Computed values

crystal, symmetry, theory, remark, result, experiment
TlZn3Be8Te12, P1, r2SCANh, -, formation energy -0.45 eV/atom, -
La2O2Se (lanthanum oxyselenide), "P-3m1, trigonal", DFT-r2SCAN, -, volume 20.8 Å³/atom, volume 20.44 Å³/atom (diffraction)
CsCo3In4, R-3m, r2SCAN+rVV10, -, volume 23.5 Å³/atom, -
Ag2MgHf3Se8(01-12) slab, "R-3m, rhombohedral", DFT-r2SCAN, -, surface energy 0.47 J/m2, -
Sr4Ti3GeO12, "P4/m, tetragonal", DFT-r2SCAN, -, bulk modulus 188 GPa, -
Cd2Si3Se8, "P-4, tetragonal", DFT-HSE06, -, calculated band gap 2.80 eV, -
Sr2CaMg4Be2N6(0 0 1) slab, "Cm, monoclinic", DFT-r2SCAN, perhaps lowered by a distortion, surface energy 1.32 J/m2, -
Sc3Sb2Se, "Immm, orthorhombic", r2SCAN+rVV10, -, elongation of the equilibrium shape 1.01; flatness of the equilibrium shape 1.01; mean surface energy of the equilibrium shape 0.69 J/m²; formation energy of a 5 nm particle -1.216 eV per atom; sphericity of the equilibrium shape 0.81, -